Simulation summary

crystal & symmetry & system & experiment & functional & remark & highest optical phonon frequency at Γ [cm⁻¹] \\
\hline
Si₅CGe₄ & R3m & - & - & SevenNet-l3i5 (machine-learned potential) & without LO-TO splitting & 662 \\
AgCuCdSiS₄ & I4̄ & - & - & MACE-MPA-0 (machine-learned potential) & without LO-TO splitting & 459 \\
Nb2VC3 & P4/mmm & - & - & GGA-PBEsol & without LO-TO splitting & 750 \\
MgCdHg₃S₅ & R3m & under biaxial strain of -4.5% in the (101̄0) plane & - & r²SCAN & without LO-TO splitting & 375 \\
Si₂S & Cmcm & P = 2 GPa & - & rVV10 & without LO-TO splitting & 546 \\
La₂Cu₂GeGa & P6̄m2 & - & - & PET-OMat-S (machine-learned potential) & without LO-TO splitting & 200 \\
TiAg₂ & Cmmm & - & - & GGA-PBEsol & without LO-TO splitting & 228 \\
CsRbAu₂Br₂F₄ & Cm & - & - & PET-MAD-S 1.6 (machine-learned potential) & without LO-TO splitting & 581 \\
FeSi-type ruthenium monosilicide & - & uniaxial strain ε = -1% along [110] & - & r²SCAN & without LO-TO splitting & 452 \\
In₂Al₃P₄Sb & R3m & under biaxial strain of +2% in the (112̄0) plane & - & HSE & without LO-TO splitting & 435 \\
CdCuOS & P4/nmm & - & - & GGA-PBEsol & without LO-TO splitting & 577 \\
indium sesquioxide & Pbcn & +1.5% [010] uniaxial strain, lateral dimensions fixed & unstrained In2O3 (cubic bixbyite, Ia-3): highest zone-centre phonon 636.2 cm⁻¹ (single crystal, 10 K, Raman spectroscopy) & r²SCAN & without LO-TO splitting & 607 \\